- tetragonal silver thioarsenate(100) surface (space group I$\bar{4}$2m, No. 121), film thickness 11.3 Å: DFT (LDA) calculated E$_{g}$ (direct) 1.123 eV
- orthorhombic Cs$_{2}$AgCuO$_{4}$(010) surface (space group Amm2, No. 38), film thickness 7.8 Å: DFT-HSE06 calculated E$_{g}$ (direct) 2.832 eV
- titanium diselenide, (001) slab, around 8 Å in thickness: sX-LDA calculated E$_{g}$ (direct) 0.210 eV
- monoclinic hafnium pentatelluride (space group Cm, No. 8), 2D form, 3-layer stack: HSE06+D3 calculated E$_{g}$ (direct) 0.774 eV [expt.: bulk HfTe5 (Cmcm): band gap = 0.01 eV (single crystal, 15 K, ARPES)]